DFT results

Within PBEsol, MgZn3Te4 (P3m1) is found to have a m_e* of 0.09 m_0.
Within PBEsol, LaAu₂ (P6/mmm) is found to have an E_f of -0.78 eV/atom.
Within r2SCAN, FeHf₂NbO₈ (Cmm2) is found to have a magnetic moment per atom of 0.42 Bohr magnetons per atom.
Within PBEsol+D3(BJ), NaAgTe (Pnma) (at 8 GPa) is found to have a mean atomic volume of 20.3 Å3/atom.
La₂O₃ (P6/mmm) (+2% biaxial strain in the (0001) plane, other dimensions held) was studied in PBEsol, where its mean NN distance equals 2.466 angstrom, its distance from oxygen to the closest atom in its first coordination shell equals 2.466 angstrom and its maximum distance from O to its first-shell neighbors equals 2.466 angstrom.
Within PBEsol, AgInSn (Cm) (remark: doubtful: it includes the strain energy of another functional's geometry) is found to have an E_f of -0.02 eV/atom.
Within PBE+D3(BJ), skippenite (Bi₂Se₂Te) (+1.6% uniaxial strain along [11-20], other dimensions held) is found to have a mean NN distance of 2.947 angstrom, a distance from bismuth to the closest atom in its first coordination shell of 2.877 angstrom and a maximum distance from Bi to its first-shell neighbors of 3.236 angstrom.
Within r2SCAN, cubic SnTiO₃ (Pm3̄m) is found to have a mass density of 5.936 g/cm³, a mean NN distance of 2.120 angstrom, a unit cell dimension a of 3.915 angstrom and an average nearest-neighbor distance at the 12-coordinate Sn site of 2.769 angstrom.
Within PET-OMat-S (machine-learned potential), ordered In₀.₅Al₀.₅N (P3m1) (-1% biaxial strain in the (0001) plane) is found to have a mean atomic volume of 13.1 Å3/atom.
GeS₂ (I4̄2d) (+1% uniaxial strain along [110]) was studied in PET-OMat-S (machine-learned potential), where its mean atomic volume equals 25.7 Å3/atom. Measurements on unstrained GeS2 (I-42d) find a volume of 22.88 Å³/atom (diffraction).
Within GFN1-xTB (tight binding), SnGe7 (P3m1) is found to have a mean atomic volume of 25.2 Å3/atom.
Within PET-OMat-S (machine-learned potential), ordered Zr₀.₅Hf₀.₅N (P4/mmm) is found to have a C44 of 101.7 GPa, a Voigt-Reuss-Hill Poisson ratio ν_VRH of 0.274, a longitudinal sound speed in the polycrystalline material of 6.376 km s⁻¹, a polycrystalline transverse sound velocity of 3.560 km s⁻¹ and a Θ_D (elastic) of 517.0 K.